La2GaAl2Ge [Amm2] | HISS | volume 23.9 Å³ per atom
trigonal Ir₂HfSc₂ [P3̄m1], uniaxially strained by +0.75% along [112̄0] | DFT-r2SCAN (remark: without LO-TO splitting) | top optical phonon 259 cm⁻¹
monoclinic Ag₂PbO₂ (silver plumbite) [C2/c], -1.2% isotropic strain within the (010) plane | DFT-r2SCAN | energy relative to the unstrained cell 1.493 meV/atom | mean in-plane stress, positive in tension -1.118 GPa
orthorhombic MoW₂TaAs₄ [Pmm2], at the lattice parameters of TaW₂MoP₄ | SCAN | density of states within about 0.2 eV of the Fermi level 0.420 states/eV per atom
rhombohedral SnPbY₂O₆ [R3̄] | DFT-HSE06 | calculated smallest direct gap 4.453 eV
Cd2Be5Te7 [R3m] | MACE-MPA-0 (machine-learned potential) | lowest optical phonon at the zone centre (negative if imaginary) 21.05 cm⁻¹
orthorhombic Zn₃Cd₂S₂Se₃ [Imm2] | DFT-PBEsol | calculated smallest direct gap 0.919 eV
tetragonal Zr₂Ti₂GeSi [P4mm] | DFT-r2SCAN | density 5.767 g/cm³ | mean distance to the nearest neighbour 2.632 Å | lattice constant a 3.846 Å | lattice constant c 7.375 Å | mean distance from the Zr site to its 8 nearest neighbours 2.794 Å
tetragonal ZnLiCsS₂ [I4̄m2] | r2SCAN+D3(BJ) | volume 22.5 Å³ per atom
Cd2Zn2SeTe3 [R3m] | DFT-PBEsol | energy of formation -0.42 eV per atom
tetragonal B₅N₄Sb [I4̄] | DFT-r2SCAN | lowest optical phonon at the zone centre (negative if imaginary) 301.7 cm⁻¹
NiAs-type titanium arsenide [P6₃/mmc], +3% [112̄0]/[11̄00] shear strain | DFT-r2SCAN | density of states within about 0.2 eV of the Fermi level 0.752 states/eV per atom | mean Fermi velocity 3.131 10⁵ m/s | Drude plasma energy (mean over directions) 3.458 eV | resistivity times mean free path, ρλ (mean over directions) 13.70 10⁻¹⁶ Ω m² | energy relative to the unstrained cell 2.869 meV/atom | shear stress 1.755 GPa
trigonal Sn₂TeSe₆ [P3̄1m] | PET-OMat-S+D3(BJ) (machine-learned potential) | bulk modulus 33 GPa
monoclinic Bi₅Ti₂Se₁₂ [C2/m] | r2SCAN+rVV10 | energy of formation -0.59 eV per atom
hexagonal MoTiW₂Te₈ [P6̄m2], ε = +1.5% along [112̄0], all other strain components zero | r2SCAN+rVV10 (remark: without LO-TO splitting) | top optical phonon 296 cm⁻¹
monoclinic Sr₆AsN [C2/m], uniaxially strained by -1% along [100] | CHGNet 0.3.0 (machine-learned potential) (remark: without LO-TO splitting) | top optical phonon 188 cm⁻¹
CaMg3As2N6 [P1] | DFT-PBEsol | mean electron mass 0.28 electron masses
cubic C (carbon) [Fd3̄m], +2.4% isotropic strain within the (110) plane | CAM-B3LYP | calculated smallest direct gap 9.499 eV | energy relative to the unstrained cell 24.88 meV/atom | mean in-plane stress, positive in tension 28.71 GPa [measured: unstrained C (Fd-3m): smallest direct gap 7.3 eV (ultraviolet reflectance with Kramers-Kronig analysis)]
In2GaAlAs4 [Amm2] | DFT-r2SCAN | volume 25.5 Å³ per atom
cubic Mg₂SiSe₄ [Fd3̄m] | DFT (LDA) (remark: doubtful: it includes the strain energy of another functional's geometry) | energy of formation -0.79 eV per atom
rhombohedral AgCa₂O₆I [R3], uniaxially strained by +1.5% along [11̄00] | evGW0@r2SCAN | calculated band gap 3.74 eV
InSbS3 [Cmc21], -1.2% uniaxial strain along [010] | r2SCAN+D3(BJ) | energy relative to the unstrained cell 0.409 meV/atom | uniaxial stress, positive in tension -0.470 GPa
tetragonal CaKRbH₄ [I4mm], +5.4% [001]/[100] shear strain | DFT-r2SCAN | lowest optical phonon at the zone centre (negative if imaginary) 66.40 cm⁻¹ | mean electronic relative permittivity 2.764 | long-wavelength refractive index (mean over directions) 1.663
Hg4S3Te [R3m] | PET-OMAD-S (machine-learned potential) | energy of formation -0.15 eV per atom